## ErAu (#221)
vdW-DF2 results
volume: 24.5 Å³/atom
experimental value: volume 21.94 Å³/atom (diffraction)

## ZrPt (#63)
PBE0 results
lattice constant a: 3.377 Å
lattice constant b: 10.423 Å
lattice constant c: 4.309 Å